Calculated properties

With r²SCAN, we obtain for PrGa2 (space group P6/mmm) a formation energy from the elements of -0.8 eV/atom. Experimentally, it has a formation enthalpy of -207.9 kJ/mol (high-temperature direct synthesis calorimetry).
Calculations on cubic Fe₄MnZnO₈ (space group F4̄3m) with spin-polarised G0W0@r2SCAN yield a r²SCAN-based G₀W₀ offset of the lowest unoccupied d level above the conduction band edge of 0.00 eV.
With r²SCAN, we obtain for rhombohedral Cd₂KIO₆ (space group R3) a volume per atom of 14 A^3/atom.
With r2SCAN+U, we obtain for orthorhombic MnCoO₂ (space group Pna2₁) a formation energy from the elements of -1.6 eV/atom.
Calculations on tetragonal FeLiP (space group P4/nmm) with linear response in PBEsol yield a dimensionless e-ph coupling constant of 0.16.
With r2SCAN+U+rVV10, we obtain for tetragonal tungsten oxytrichloride (space group P4̄2₁m) (remark: the magnetic order is undecided) a net magnetic moment μ of 0.0 μB per atom.
Calculations on monoclinic ThCaF₆ (space group P2₁/m) with HSE06 yield a calculated bandgap of 9.3 eV.
Calculations on trigonal Al₂GaP₃ (space group P3m1) with r2SCANh yield a calculated minimum direct band gap of 2.92 eV, a crystallographic density Dx of 2.94 g/cm^3 and a formation energy with respect to competing phases of 2 meV/atom.
With r²SCAN, we obtain for monoclinic Sn₄SrCs₂ (space group C2/m) a volume per atom of 45 A^3/atom.
Calculations on orthorhombic CoVB₂ (space group Amm2) with r²SCAN yield a rigidity modulus of 181 GPa and a Young's modulus of elasticity of 440 GPa.
With r2SCAN+rVV10, we obtain for tetragonal CaCsP (space group P4/nmm) a net magnetic moment μ of 0.0 μB per atom.
Calculations on RbMnFeCl6 (space group Pmmm) with r2SCAN+U+rVV10 yield a maximum atomic magnetic moment μ_max of 4.36 Bohr magnetons, a magnetisation μ0M of 0.00 T and a lowest energy among non-FM spin configurations, referenced to FM of -176 meV per magnetic atom.
Calculations on rutile chromium dioxide with r²SCAN yield a calculated bandgap of 0.0 eV.
Calculations on Li4TaO4F (space group C2/m) with r²SCAN yield a formation energy from the elements of -2.8 eV/atom.
With HSE06, we obtain for LiRaSeF (space group P4/nmm) a calculated bandgap of 4.1 eV.
With GGA-PBE, we obtain for hexagonal PdKCs (space group P6̄2m) a crystallographic density Dx of 3.73 g/cm^3 and a cohesive energy of 1.70 eV/atom.
Calculations on hexagonal lanthanum cobalt oxide (space group P6₃mc) with GGA-PBE yield a volume per atom of 12 A^3/atom. Experimentally, LaCoO3 (Pm-3m) has a volume of 11.15 Å³/atom (diffraction).
With r2SCAN+U, we obtain for monoclinic Li₂Co₂S₃O₁₂ (space group C2) a volume per atom of 13 A^3/atom.
With GGA-PBE, we obtain for Pt2Si (space group P-62m) a bulk modulus K of 201 GPa.
Calculations on triclinic Cd₂K₁₁Sb₅ (space group P1̄) with r2SCAN+rVV10 yield a crystallographic density Dx of 3.08 g/cm^3, a formation energy with respect to competing phases of -29 meV/atom and a cohesive energy of 2.06 eV/atom.
With HSE06, we obtain for CsFe2O4 (space group P1) a calculated minimum direct band gap of 1.88 eV and a crystallographic density Dx of 3.73 g/cm^3.
Calculations on VOF (space group P213) with r2SCAN+rVV10 yield a net magnetic moment μ of 0.7 μB per atom.
Calculations on rhombohedral GdRbO₂ (space group R3̄m) with r²SCAN yield a maximum atomic magnetic moment μ_max of 6.87 Bohr magnetons, a magnetisation μ0M of 0.00 T and a lowest energy among non-FM spin configurations, referenced to FM of -4 meV per magnetic atom.
With r²SCAN, we obtain for LiBe5 (space group F-43m) a rigidity modulus of 99 GPa and a Young's modulus of elasticity of 220 GPa.
Calculations on CsCl-type CsBr (space group Pm-3m) with r²SCAN yield a net magnetic moment μ of 0.0 μB per atom.
With r²SCAN, we obtain for hexagonal NiCo₇ (space group P6̄m2) a crystallographic density Dx of 9.20 g/cm^3, a formation energy with respect to competing phases of 20 meV/atom, a cohesive energy of 4.71 eV/atom and a DOS(EF) of 0.75 per eV per atom.
Calculations on triclinic Fe₃La₄O₁₂ (space group P1̄) with r2SCAN+U yield a net magnetic moment μ of 0.6 μB per atom.
Calculations on CuSi2O5 (space group Imm2) with r2SCAN+D4 yield a formation energy from the elements of -2.4 eV/atom.
With r2SCAN with independent particles and HSE06's gap, at long wavelengths, we obtain for triclinic HfScCsO₄ (space group P1̄) (gap: HSE06, wavelength: 589, thickness: 500) a long-wavelength refractive index (IPA) of 1.82 and a static birefringence Δn (IPA) of 0.106.
Calculations on orthorhombic FeKRb₂F₅ (space group Imm2) with r2SCAN+U yield a crystallographic density Dx of 3.55 g/cm^3 and a formation energy with respect to competing phases of 103 meV/atom.
Calculations on monoclinic lithium orthotantalate (space group C2/m) with r²SCAN yield a volume per atom of 9 A^3/atom. As measured, Li3TaO4 (C2/c) has a volume of 9.43 Å³/atom (293 K, diffraction).
With r²SCAN, we obtain for rhombohedral Pb₄Pd₃Na₂ (space group R3̄m) a volume per atom of 24 A^3/atom.